Simulation summary

crystal  space group  system  functional  remark  calculated band gap E_g [eV]  lab value
SnO  Cmce  -  r²SCAN+rVV10  -  1.6  SnO (P4/nmm): band gap 0.7 eV
TiSnO4  P63mc  -  HSE03  -  5.4  -
wurtzite InAs  -  -  HSE06  -  0.5  InAs (wurtzite, P63mc): band gap 0.48 eV (nanostructure, 10 K, polarized photocurrent spectroscopy)
SbBr3  C2/m  -  r²SCAN+rVV10  -  2.4  -
TaS2  Pa-3  -  PBE+D3(BJ)  -  0.0  -
ZrMoO5  Pm  -  GW (G0W0 from PBE)  -  1.9  -
NbMoO4  C2/m  -  PBEsol  -  0.0  -
Y2GeSiO7  Cm  -  PBE0@PBE  -  7.1  -
SrAl2HfO6  P4/mmm  -  HSE06@PBE  -  3.9  -
HfSiO4  Pmc21  -  PBE0  -  7.1  HfSiO4 (amorphous): band gap 6.0 eV
Al3PAsSb  P3m1  under an applied pressure of 8 GPa  GW (G0W0 from PBE)  -  0.8  -
Ta2TiSi6  C222  uniaxially strained by -1% along [010]  PBEsol  -  0.0  -
TlAlO2  Fd-3m  -  HSE06@PBE  -  3.6  -
K3MoF6  Fm-3m  at 5 GPa  HSE06@PBE  -  3.2  -
ordered MoSe1.5Te0.5  P3m1  (0001) plane strained biaxially by -3%  GW (G0W0 from PBE)  doubtful  0.8  MoSe1.5Te0.5 (alloy, P63/mmc): optical gap 1.42 eV (1 layer, photoluminescence peak)
Sn3Ge2SiN8  Pm  uniaxially strained by +1.5% along [100]  PBE  -  0.8  -
HfSnSi2O8  I-4m2  -  PBE  -  3.0  -
Zr3S4  Cmmm  (100) plane strained biaxially by +1.5%  GFN1-xTB (tight binding)  -  0.0  -
GaN  -  -  HSE06+D3(BJ)-ATM  -  2.9  band gap 3.39 eV (300 K)
ordered Ge0.25Si0.75O2  C2/m  -  HSE06@PBE  -  5.9  -
fluorite ZrO2  -  under an applied pressure of 9 GPa  GW (G0W0 from LDA)  -  5.2  ZrO2 (cubic fluorite, Fm-3m) at ambient pressure: band gap 5.8 eV (indirect)
K2CdSe2O6  R-3m  at the lattice parameters of Rb2CdSe2O6  HSE06@PBE  -  5.2  unstrained K2CdSe2O6 (R-3m): band gap 4.77 eV (powder, UV-vis diffuse reflectance)
Ba3PbO  Pm-3m  at the lattice parameters of Sr3PbO  LDA  -  0.0  -
Cs2SnGeI6  P4/m  -  HSE06  -  1.0  Cs2SnGeI6 (alloy, R3m): band gap 1.5 eV (film, optical absorption)
CsSnClIBr  P4/mmm  -  PBE0@PBE  -  1.4  -
AlWCP  P3m1  -  WC  -  0.0  -
CNH6F  -  2D slab  PBEsol  -  5.1  -
ordered InP0.5As0.5  Cm  uniaxially strained by -1% along [100]  LDA  -  0.0  -
Ag2ZnGeS4  I-42m  -  HSE06@PBE  -  1.7  band gap 2.5 eV (tetragonal)
Hf2SeSF4  P4/mmm  -  PBEsol  -  1.0  -
Pb3TeO6  Cmcm  -  LAK  -  1.2  -
PbSi2C3  P3m1  under an applied pressure of 6 GPa  HSE06@PBE  -  1.1  -